DFT results

rhombohedral BiSbTeSe2 (space group R3m, no. 160) was studied in PBE+D3(BJ), where its formation energy from the elements equals -0.30 eV atom⁻¹.
orthorhombic TiNbMn3Fe (space group Cmc2_1, no. 36) was studied in LDA, where its D_calc equals 8.318 g/cc, its mean nearest-neighbour (NN) spacing equals 2.412 angstrom, its length of lattice vector a equals 4.580 angstrom, its unit cell dimension b equals 8.244 angstrom, its cell length c equals 7.644 angstrom and its average distance from Fe to its 6 nearest neighbors equals 2.367 angstrom.
Experimentally, In (I4/mmm) has a work function of 4.12 eV. Within SCAN, a (10-10)-oriented surface of hexagonal In (space group P6_3/mmc, no. 194) (14.5 Å slab) is found to have a work function of 3.99 eV.
rhombohedral ordered ZnS0.6Se0.4 (space group R3m, no. 160) was studied in GGA-PBEsol, where its length of lattice vector a equals 3.860 angstrom, its cell length c equals 47.43 angstrom, its D_calc equals 4.729 g/cc, its mean nearest-neighbour (NN) spacing equals 2.347 angstrom and its minimum distance between any two atoms equals 2.317 angstrom.
A neutral vacant silicon site (site 1 of 2) in orthorhombic TaTi3Si4 (space group Pmmm, no. 47) (32-atom cell, chemical potentials of the pure elements) was studied in r²SCAN (remark: doubtful: it includes the strain energy of another functional's geometry), where its ΔEf equals 1.92 eV.
A neutral molybdenum-on-zirconium antisite defect in C15 ZrMo2 (space group Fd-3m, no. 227) (24-atom cell, Zr-rich growth conditions) was studied in GGA-PBEsol, where its ΔEf equals 1.88 eV.
A (010)-oriented surface of monoclinic GeSi2N4 (space group P2_1/m, no. 11) (7.4 Å slab) was studied in MACE-MPA-0 (machine-learned potential), where its surface energy per unit area equals 2.29 J/m2.
Within GGA-PBE, the (10-10) surface of Mg5Au (space group R32) (9.3 Å film) is found to have a mean nearest-neighbour (NN) spacing of 2.815 angstrom, a geometric slab thickness excluding atomic radii of 8.813 angstrom and a minimum distance between any two atoms of 2.682 angstrom.
Within LDA, antimony incorporated on the silicon sublattice in orthorhombic SiO2 (space group Pna2_1, no. 33) (doped with 12.5% antimony) is found to have a total spin magnetic moment of the cell of 1 μ_B and a maximum spin magnetic moment on a single atom of 0.465 μ_B.
Within r²SCAN, monoclinic Ta2W2Mo3 (space group C2/m, no. 12) is found to have a volume per atom of 16.3 Å³/atom.
Within GGA-PBE, the (100) surface of ZrTiGeSi3 (space group C2) (10.9 Å film) is found to have a surface energy per unit area of 1.50 J/m2.
A (111)-oriented surface of diamond-cubic Ge (H-terminated 6.6 Å slab) was studied in GGA-PBEsol, where its calculated E_gap equals 0.68 eV.
A neutral Si vacancy (site 2 of 5) in SnSi5 (space group P3m1) (24-atom cell, Sn-rich) was studied in LDA (remark: doubtful: it includes the strain energy of another functional's geometry), where its ΔEf equals 3.20 eV.
cubic ordered Si0.5Sn0.125Ge0.375 (space group Pm-3m, no. 221) was studied in r²SCAN, where its volume per atom equals 18.9 Å³/atom.
Measurements on Ge2Bi2Te5 (P-3m1) find a formation enthalpy of -210 kJ/mol (powder, 298 K, EMF of concentration cells). monoclinic Ge2Bi2Te5 (space group Cm, no. 8) was studied in r²SCAN (remark: doubtful: it includes the strain energy of another functional's geometry), where its formation energy from the elements equals -0.09 eV atom⁻¹.
An atomically thin sheet of 3R-MoTe2 (N = 2 layers) was studied in LDA, where its cleavage energy equals 0.24 J/m2.
Within PET-MAD-S 1.6 (machine-learned potential), niobium incorporated on the molybdenum sublattice in tetragonal ReMoO6 (space group P4mm, no. 99) (on 1 of 4 sublattice sites) is found to have a substitution energy E_sub of -2.20 eV.
An atomically thin sheet of monoclinic TiSn4S10 (space group C2/m, no. 12) (N = 2 layers) was studied in PBE+D3(BJ), where its mean nearest-neighbour (NN) spacing equals 2.527 angstrom, its out-of-plane distance between the outermost atoms equals 8.827 angstrom and its average spacing between adjacent layers equals 5.767 angstrom.
Within r²SCAN, the neutral nitrogen interstitial in C15 CaAl2 (space group Fd-3m, no. 227) (periodic cell with 24 atoms) is found to have a largest displacement of a host atom of 0.194 angstrom.
Within GGA-PBEsol, a neutral In interstitial in Y2InN3 (space group I4/mmm) (30-atom cell, from the pure elements) is found to have a ΔEf of 7.17 eV.
Within SevenNet-l3i5 (machine-learned potential), Ga3Al3As2P4 (space group Cm) is found to have a G_Hill of 36.97 GPa, a polycrystalline Young's modulus (Hill) of 95.06 GPa, a max. Γ phonon freq. (computed cell) of 401.3 cm-1, an excess enthalpy over a mechanical mixture of P1 GaAlAs2 and P1 GaAlP2 of 2.700 meV atom⁻¹, a Poisson's ratio from the Hill-averaged bulk and shear moduli of 0.286 and a hardness (Vickers, empirical estimate) of 5.583 GPa.
Within GGA-PBEsol, AuAlGa (space group F-43m) is found to have a volume per atom of 18.1 Å³/atom.
Within vdW-DF2, tellurium incorporated on the sulfur sublattice (site 4 of 4) in hexagonal TaW2MoS8 (space group P-6m2, no. 187) (on 1 of 24 sublattice sites) is found to have a near-Fermi-level density of states (DOS, window half-width ≈ 0.4 eV) of 0.189 states/eV per atom.
Within GGA-PBE, a neutral indium-on-arsenic antisite defect in cubic ordered In0.75Ga0.25As (space group P-43m, no. 215) (periodic cell with 32 atoms) is found to have a mean outward displacement of first-shell atoms from the defect site of 0.119 angstrom and a largest displacement of a host atom of 0.145 angstrom.
A neutral vacant nitrogen site (site 2 of 3) in trigonal Sc6In2GaN9 (space group P-31m, no. 162) (36-atom cell, chemical potentials of the pure elements) was studied in PET-OMat-S+D3(BJ) (machine-learned potential), where its ΔEf equals 4.22 eV.
Within r²SCAN, a (11-20)-oriented surface of rhombohedral NbSiC2 (space group R3m, no. 160) (8.0 Å slab) is found to have a work function of 4.00 eV.
orthorhombic ordered Hf0.5Ti0.5Si2 (space group F222, no. 22) was studied in r²SCAN, where its near-Fermi-level density of states (DOS, window half-width ≈ 0.4 eV) equals 0.319 states/eV per atom.
Within HSEsol, a (100)-oriented surface of monoclinic YSc2In2N5 (space group C2/m, no. 12) (14.0 Å slab) (remark: doubtful: the gap is so narrow that the bands may be crossed or inverted) is found to have a calculated minimum direct band gap of 0.511 eV.
Within r²SCAN, a neutral Sc vacancy in rock-salt ScAs (space group Fm-3m) (32-atom cell, As-rich) (remark: doubtful: it includes the strain energy of another functional's geometry) is found to have a ΔEf of 2.52 eV.
A (10-11)-oriented surface of hexagonal BaGe3 (space group P6_3/mmc, no. 194) (7.7 Å slab) was studied in GGA-PBEsol, where its work function equals 3.75 eV.
monoclinic W3MoTe7Se (space group Pm, no. 6) was studied in PBE+D3(BJ), where its length of lattice vector a equals 6.211 angstrom, its unit cell dimension b equals 3.452 angstrom, its cell length c equals 13.36 angstrom, its D_calc equals 9.400 g/cc, its mean nearest-neighbour (NN) spacing equals 2.710 angstrom and its lattice parameter β (conventional cell) equals 92.24 degrees.
Within r²SCAN, Ge substituting for Si in NiSi (space group Pmmn) (1 in 16) is found to have a near-Fermi-level density of states (DOS, window half-width ≈ 0.4 eV) of 0.270 states/eV per atom.